First-principles data

T-YNbO4, +1.5% axial strain in the [001] direction / DFT (r2SCAN) / a-axis lattice constant: 5.184 Å / length of lattice vector c: 11.15 Å / calculated density: 5.450 g/cm3 / ⟨d_NN⟩: 1.949 Å / minimum first-shell distance around O: 1.872 Å / longest center-to-vertex distance in the O coordination polyhedron: 1.872 Å; vs measured: unstrained YNbO4 (fergusonite, tetragonal, I41/a): density = 5.7 g/cm³ (natural mineral); unstrained YNbO4 (scheelite, I41/a): a = 5.16, c = 10.91 Å
Sr2AsBr (R-3m, #166), (0001) in-plane biaxial strain of +2.4% / DFT (r2SCAN) / a-axis lattice constant: 4.662 Å / length of lattice vector c: 21.77 Å / calculated density: 4.014 g/cm3 / ⟨d_NN⟩: 3.178 Å / minimum first-shell distance around Sr: 3.102 Å / longest center-to-vertex distance in the Sr coordination polyhedron: 3.405 Å
LiSb3O4Cl2 (Amm2, #38) / hybrid DFT (HSE06) / a-axis lattice constant: 5.282 Å / b lattice parameter: 5.291 Å / length of lattice vector c: 11.83 Å / calculated density: 5.095 g/cm3 / ⟨d_NN⟩: 2.313 Å / minimum first-shell distance around Li: 2.063 Å
Ti2Mo2CN (Imm2, #44) / DFT (r2SCAN) / a-axis lattice constant: 4.196 Å / b lattice parameter: 4.238 Å / length of lattice vector c: 8.416 Å / calculated density: 6.961 g/cm3 / ⟨d_NN⟩: 2.040 Å
PdIn (Pm-3m), +1% biaxial strain in the (111) plane / DFT (r2SCAN) / a-axis lattice constant: 3.278 Å / calculated density: 10.43 g/cm3 / ⟨d_NN⟩: 2.801 Å / minimum first-shell distance around Pd: 2.801 Å / longest center-to-vertex distance in the Pd coordination polyhedron: 2.851 Å / (111) out-of-plane strain: -0.985 %; vs measured: unstrained PdIn (Pm-3m): a = 3.243 Å
HfZr2TiO8 (Pm, #6), (001) in-plane biaxial strain of +2% / DFT (r2SCAN) / a-axis lattice constant: 6.485 Å / b lattice parameter: 4.038 Å / length of lattice vector c: 9.190 Å / calculated density: 3.704 g/cm3 / ⟨d_NN⟩: 1.942 Å / minimum first-shell distance around O: 1.804 Å
AgCuGa2O4 (P-6m2, #187), (0001) in-plane biaxial strain of -3.6% / hybrid DFT (HSE06) / a-axis lattice constant: 2.882 Å / length of lattice vector c: 12.05 Å / calculated density: 7.180 g/cm3 / ⟨d_NN⟩: 1.938 Å / minimum first-shell distance around Ga: 1.960 Å / longest center-to-vertex distance in the Ga coordination polyhedron: 1.961 Å
Ag2CuSbS4 (I-42m, #121) / DFT (r2SCAN) / a-axis lattice constant: 5.451 Å / length of lattice vector c: 12.05 Å / calculated density: 4.910 g/cm3 / ⟨d_NN⟩: 2.378 Å
Au3Ga (Pm-3m, #221) / DFT (r2SCAN) / a-axis lattice constant: 4.092 Å / calculated density: 16.01 g/cm3 / ⟨d_NN⟩: 2.893 Å / mean separation ⟨d⟩ between gold and its 12 closest neighbors: 2.893 Å
HfSnO4 (I-4m2, #119) / DFT (r2SCAN) / a-axis lattice constant: 3.959 Å / length of lattice vector c: 10.58 Å / calculated density: 7.230 g/cm3 / ⟨d_NN⟩: 2.048 Å
N (Immm, #71) / HSE06+D3 (remark: doubtful: two programs disagree under rev-vdW-DF2) / a-axis lattice constant: 3.642 Å / b lattice parameter: 4.666 Å / length of lattice vector c: 5.009 Å
GdScO2 (R-3m, #166), at a pressure of 4 GPa / DFT (PBEsol) / a-axis lattice constant: 3.549 Å / length of lattice vector c: 18.07 Å / calculated density: 5.920 g/cm3 / ⟨d_NN⟩: 2.055 Å / minimum first-shell distance around Gd: 2.296 Å / longest center-to-vertex distance in the Gd coordination polyhedron: 2.296 Å
L12 TiPd3 (Pm-3m), -3% uniaxial strain along [111] / DFT (r2SCAN) / a-axis lattice constant: 3.876 Å / calculated density: 10.48 g/cm3 / ⟨d_NN⟩: 2.706 Å / minimum first-shell distance around Ti: 2.706 Å / longest center-to-vertex distance in the Ti coordination polyhedron: 2.776 Å / average transverse strain: 0.841 %; vs measured: unstrained TiPd3 (Pm-3m): a = 3.82 Å (diffraction)
Ag3Hg2In3Te8 (P-4) / DFT (r2SCAN) / a-axis lattice constant: 6.531 Å / length of lattice vector c: 12.91 Å / calculated density: 6.300 g/cm3 / ⟨d_NN⟩: 2.805 Å
YSc2InN4 (Cmmm), -0.5% biaxial strain in the (001) plane / DFT (r2SCAN) / a-axis lattice constant: 6.486 Å / b lattice parameter: 9.332 Å / length of lattice vector c: 3.309 Å / calculated density: 5.797 g/cm3 / ⟨d_NN⟩: 2.312 Å / minimum first-shell distance around Sc: 2.317 Å
MgRh5 (R32, #155), (0001) in-plane biaxial strain of +1.2% / DFT (r2SCAN) / a-axis lattice constant: 4.783 Å / length of lattice vector c: 12.93 Å / calculated density: 10.48 g/cm3 / ⟨d_NN⟩: 2.648 Å / minimum first-shell distance around Mg: 2.684 Å / longest center-to-vertex distance in the Mg coordination polyhedron: 2.762 Å
CsKBr2 (R-3m, #166), at a pressure of 3 GPa / DFT (r2SCAN) / a-axis lattice constant: 4.586 Å / length of lattice vector c: 23.81 Å / calculated density: 3.812 g/cm3 / ⟨d_NN⟩: 3.242 Å
Zr2PS2 (C2/m, #12) / r2SCAN+D3(BJ) / a-axis lattice constant: 6.360 Å / b lattice parameter: 3.674 Å / length of lattice vector c: 9.155 Å / calculated density: 4.429 g/cm3 / ⟨d_NN⟩: 2.577 Å / mean separation ⟨d⟩ between sulfur and its 3 closest neighbors: 2.563 Å
RbCsAg2Te2 (C2/m, #12) / hybrid DFT (HSE06) / a-axis lattice constant: 8.384 Å / b lattice parameter: 4.843 Å / length of lattice vector c: 10.85 Å / calculated density: 5.195 g/cm3 / ⟨d_NN⟩: 3.160 Å / mean separation ⟨d⟩ between cesium and its 12 closest neighbors: 3.974 Å
Lu3RhNi2 (P4/mmm, #123) / DFT (r2SCAN) / a-axis lattice constant: 3.276 Å / length of lattice vector c: 9.991 Å / calculated density: 11.54 g/cm3 / ⟨d_NN⟩: 2.846 Å / mean separation ⟨d⟩ between rhodium and its 8 closest neighbors: 2.879 Å
CdO (I4/m) / DFT (r2SCAN) / a-axis lattice constant: 9.066 Å / length of lattice vector c: 3.760 Å / calculated density: 5.520 g/cm3 / ⟨d_NN⟩: 2.121 Å; vs measured: CdO (monteponite, Fm-3m): density = 8.2386 g/cm³ (X-ray)
AlCu (P6/mmm), +1.2% uniaxial strain along [1-100] / DFT (r2SCAN) / a-axis lattice constant: 5.029 Å / calculated density: 5.027 g/cm3 / ⟨d_NN⟩: 2.493 Å / minimum first-shell distance around Al: 2.478 Å / longest center-to-vertex distance in the Al coordination polyhedron: 2.523 Å / average transverse strain: -0.376 %; vs measured: unstrained AlCu (body-centered orthorhombic): density = 5.13 g/cm³
HgZnSSe (P3m1, #156), (0001) in-plane biaxial strain of +2% / DFT (r2SCAN) / a-axis lattice constant: 4.124 Å / length of lattice vector c: 6.740 Å / calculated density: 6.306 g/cm3 / ⟨d_NN⟩: 2.473 Å / minimum first-shell distance around Hg: 2.534 Å / longest center-to-vertex distance in the Hg coordination polyhedron: 2.637 Å
PdAuZn (I4mm, #107), (001) in-plane biaxial strain of +2.25% / DFT (r2SCAN) / a-axis lattice constant: 3.011 Å / length of lattice vector c: 10.08 Å / calculated density: 13.40 g/cm3 / ⟨d_NN⟩: 2.621 Å / minimum first-shell distance around Pd: 2.583 Å / longest center-to-vertex distance in the Pd coordination polyhedron: 3.011 Å
AlB2P2As (Imm2, #44), (100) in-plane biaxial strain of -0.5% / hybrid DFT (HSE06) / a-axis lattice constant: 3.421 Å / b lattice parameter: 3.420 Å / length of lattice vector c: 15.15 Å / calculated density: 3.476 g/cm3 / ⟨d_NN⟩: 2.076 Å / minimum first-shell distance around P: 2.020 Å
H2P2ZrO6 (P-3m1) / HSE06+D3 / a-axis lattice constant: 5.443 Å / calculated density: 2.946 g/cm3 / ⟨d_NN⟩: 1.520 Å / mean separation ⟨d⟩ between phosphorus and its 4 closest neighbors: 1.484 Å; vs measured: a = 5.418, c = 5.579 Å (diffraction)
Sr2AgZn (Amm2, #38) / DFT (r2SCAN) / a-axis lattice constant: 4.577 Å / b lattice parameter: 4.621 Å / length of lattice vector c: 11.97 Å / calculated density: 4.571 g/cm3 / ⟨d_NN⟩: 3.031 Å
Ti2AlN (R3m) / DFT (r2SCAN) / a-axis lattice constant: 2.968 Å / length of lattice vector c: 20.57 Å / calculated density: 4.340 g/cm3 / ⟨d_NN⟩: 2.260 Å / mean separation ⟨d⟩ between nitrogen and its 6 closest neighbors: 2.075 Å; vs measured: Ti2AlN (H phase, P63/mmc): density = 4.31 g/cm³ (298 K, from X-ray lattice parameters)
CsIrS2 (P63/mmc, #194) / DFT (r2SCAN) / a-axis lattice constant: 3.768 Å / length of lattice vector c: 14.61 Å / calculated density: 7.196 g/cm3 / ⟨d_NN⟩: 2.665 Å
In3Te4 (R-3m, #166), +1.5% axial strain in the [1-100] direction / r2SCAN+D3(BJ) / a-axis lattice constant: 4.313 Å / length of lattice vector c: 41.05 Å / calculated density: 6.503 g/cm3 / ⟨d_NN⟩: 2.932 Å / minimum first-shell distance around In: 2.866 Å / longest center-to-vertex distance in the In coordination polyhedron: 3.271 Å; vs measured: unstrained In3Te4 (hR7, R-3m): a = 4.27, c = 40.9 Å
Mg5ZnO6 (R32, #155), (0001) in-plane biaxial strain of -1% / DFT (r2SCAN) / a-axis lattice constant: 5.959 Å / length of lattice vector c: 12.72 Å / calculated density: 3.603 g/cm3 / ⟨d_NN⟩: 1.985 Å / minimum first-shell distance around Mg: 1.982 Å / longest center-to-vertex distance in the Mg coordination polyhedron: 2.120 Å
InAl (Cmcm, #63) / DFT (r2SCAN) / a-axis lattice constant: 3.049 Å / b lattice parameter: 18.19 Å / length of lattice vector c: 3.060 Å / calculated density: 5.551 g/cm3 / ⟨d_NN⟩: 2.927 Å